Computed values

Q: What does PBE0 give for γ-nickel?
A: The cell volume per atom is 10.8 Å3/atom.
Experiment gives it a volume of 10.94 Å³/atom (diffraction).

Q: What does r²SCAN+D4 give for 211 MAX phase Ta2AlC?
A: The cell parameter a is 3.070 angstrom and the lattice constant c is 13.907 angstrom.
In experiments on it, a = 3.07, c = 13.8 Å (MAX phase).

Q: What does PET-OMATPES (a learned potential that was trained on r²SCAN), at its own relaxed structure and not DFT's give for D024 HfPd3 (space group P6_3/mmc)?
A: The E_f is -0.89 eV/atom.
Measurements on HfPd3 (P63/mmc) find a formation enthalpy of -354 kJ/mol (powder, direct synthesis calorimetry).

Task: estimate the r²SCAN+D4 result for cubic Laves phase LuFe2.
Answer: cell parameter a 7.193 angstrom
As measured, it has a = 7.217 Å.

Q: What does r²SCAN+D4 give for GdC2 (space group I4/mmm)?
A: The cell parameter a is 3.709 angstrom and the lattice constant c is 6.254 angstrom.
Measurements on it find a = 3.718, c = 6.275 Å (α, tetragonal CaC2 type).

Q: What does B3LYP give for L12 Fe3Pt?
A: The magnetization M is 2.40 μB per atom.
Measurements on it find a saturation moment per atom of 2.15 μB.

Task: estimate the SCAN result for cubic lithium zinc phosphide (space group F-43m).
Answer: cell parameter a 5.685 angstrom
Experiment gives it a = 5.76 Å.

Q: What does hybrid DFT (HSE06) give for monoclinic cesium bismuth telluride (space group C2/m) (on the r2SCAN+rVV10 structure)?
A: The computed direct band gap is 0.75 eV.
Experiment gives it a band gap of 0.1 eV (powder, 295 K, infrared diffuse reflectance).

Task: estimate the G₀W₀@r²SCAN result for orthorhombic iodine (space group Cmce) (on the r2SCAN+rVV10 structure).
Answer: computed electronic band gap 2.05 eV
Measurements on it find a band gap of 1.3 eV.

Q: What does r²SCAN0 give for type-a potassium copper fluoride?
A: The cell parameter a is 5.804 angstrom and the lattice constant c is 7.801 angstrom.
As measured, it has a = 5.855, c = 7.846 Å (tetragonal perovskite, 295 K).

Q: What does optB88-vdW give for hexagonal close-packed rhenium?
A: The elastic modulus C33 is 654 GPa, the elastic modulus C44 is 151 GPa and the elastic modulus C66 is 168 GPa.
In experiments on it, the C33 is 717 GPa (hexagonal, single crystal, 293 K, ultrasonic), the C44 is 168.5 GPa (hexagonal, single crystal, 293 K, ultrasonic) and the C66 is 171.4 GPa (hexagonal, single crystal, 298 K).

Q: What does r²SCAN0 give for orthorhombic LaRh (space group Cmcm)?
A: The cell parameter a is 3.963 angstrom, the lattice constant b is 11.408 angstrom and the lattice constant c is 4.160 angstrom.

Q: What does BEEF-vdW give for rock-salt barium sulfide (space group Fm-3m)?
A: The E_f is -2.23 eV/atom.
In experiments on it, the formation enthalpy is -108.1 kcal/mol (298 K).

Q: What does BEEF-vdW give for 312 MAX phase Ti3GeC2?
A: The rigidity modulus μ of the isotropic aggregate is 129 GPa, the isotropic Young's modulus is 311 GPa, the aggregate Poisson's ratio is 0.203, the elastic modulus C11 is 350 GPa, the elastic modulus C12 is 88.8 GPa and the elastic modulus C13 is 91.3 GPa.
As measured, it has a shear modulus of 142 GPa (300 K, ultrasonic pulse echo), a Young's modulus of 343 GPa (312 MAX phase) and a Poisson's ratio of 0.196 (300 K, resonant ultrasound spectroscopy).

Task: estimate the HSEsol result for tetragonal lithium gadolinium fluoride (space group I4_1/a).
Answer: elastic modulus C33 165 GPa, elastic modulus C44 39.9 GPa and elastic modulus C66 26.2 GPa

Task: estimate the revPBE result for rock-salt YSb (space group Fm-3m).
Answer: incompressibility 57 GPa
Experimentally, it has a bulk modulus of 58 GPa (synchrotron powder X-ray diffraction under pressure).

Q: What does r²SCAN+rVV10 give for 2H-tungsten diselenide?
A: The E_f is -0.61 eV/atom.
When it is measured, the formation enthalpy is -190 kJ/mol (at 298 K).

Q: What does DFT-PBEsol give for rhombohedral arsenic triiodide (space group R-3) (remark: it relaxed far from the starting structure)?
A: The E_f is -0.20 eV/atom.
Measurements on it find a formation enthalpy of -58.2 kJ/mol, or -0.151 eV/atom (D0_5, trigonal, 298 K).

Q: What does DFT (LDA) give for pyrochlore Y2Ti2O7 (space group Fd-3m)?
A: The elastic modulus C33 is 372 GPa, the elastic modulus C44 is 109 GPa and the elastic modulus C66 is 109 GPa.
In experiments on it, the C44 is 97.18 GPa (single crystal, resonant ultrasound spectroscopy).

Task: estimate the B3LYP result for Gd(NO3)(OH)2 (space group P21) (on the r2SCAN+rVV10 structure).
Answer: computed direct band gap 5.80 eV

Q: What does DFT (r2SCAN) give for B2 RhGa (space group Pm-3m)?
A: The E_f is -0.72 eV/atom.
Experimentally, it has a formation enthalpy of -146 kJ/mol, or -0.759 eV per atom (give or take 0.024, by direct synthesis calorimetry).

Task: estimate the revPBE result for eulytite-type bismuth germanate.
Answer: ion-clamped dielectric constant 4.40
In the lab, it shows an electronic permittivity of 4.33 (at room temperature, by infrared reflectivity, on a single crystal).

Task: estimate the PET-OMATPES (a learned potential that was trained on r²SCAN), at its own relaxed structure and not DFT's result for C40 CrSi2 (space group P6222).
Answer: E_f -0.31 eV/atom
In the lab, it shows a formation enthalpy of -23.1 kcal/mol (298 K).

Q: What does RPBE give for rhombohedral vanadium(III) chloride (space group R-3) (remark: it relaxed far from the starting structure)?
A: The E_f is -1.25 eV/atom.
Experimentally, it has a formation enthalpy of -581 kJ/mol (BiI3 type).

Task: estimate the RPBE result for cubic CeRu4Sb12 (space group Im-3).
Answer: rigidity modulus μ of the isotropic aggregate 53.3 GPa, isotropic Young's modulus 133 GPa, aggregate Poisson's ratio 0.249, elastic modulus C11 183 GPa, elastic modulus C12 40.7 GPa and elastic modulus C13 40.7 GPa
Experimentally, it has a C11 of 155 GPa (filled skutterudite, single crystal, 4.2 K, ultrasonic phase comparison).

Q: What does LC-ωPBE give for monoclinic Y2Mo4O15 (space group P2_1/c) (on the r2SCAN structure)?
A: The computed electronic band gap is 10.31 eV.
In experiments on it, the band gap is 3.5 eV (monoclinic, powder, UV-vis diffuse reflectance).

Q: What does SCAN give for orthorhombic Sr2Si5N8 (space group Pmn2_1)?
A: The cell volume per atom is 12.1 Å3/atom.

Q: What does B3LYP give for Pb2O3 (space group P21/c)?
A: The cell volume per atom is 16.3 Å3/atom.
Experimentally, Pb2O3 (P21/c) has a volume of 15.28 Å³/atom (diffraction).

Task: estimate the hybrid DFT (HSE06) result for cubic zinc telluride (space group F-43m) (on the r2SCAN+rVV10 structure).
Answer: computed electronic band gap 2.32 eV
As measured, it has a band gap of 2.26 eV (bulk).

Task: estimate the vdW-DF-cx result for Rh (space group Fm-3m).
Answer: P-wave velocity 6.42 km/s, transverse acoustic velocity 3.68 km/s and θ_D 507 K
Measurements on Rh (Fm-3m) find a longitudinal speed of sound of 6190 m/s (fcc, 293 K), a transverse speed of sound of 3470 m/s and a Debye temperature of 480 K (fcc).

Q: What does HSE06+D3 give for rhombohedral dicalcium nitride (space group R-3m)?
A: The elastic modulus C33 is 67.8 GPa, the elastic modulus C44 is 4.5 GPa and the elastic modulus C66 is 42.2 GPa.

Q: What does r²SCAN+D4 give for pyrite-type nickel disulfide?
A: The cell volume per atom is 15.2 Å3/atom.
Experiment gives NiS2 (Pa-3) a volume of 15.24 Å³/atom (135 K, diffraction).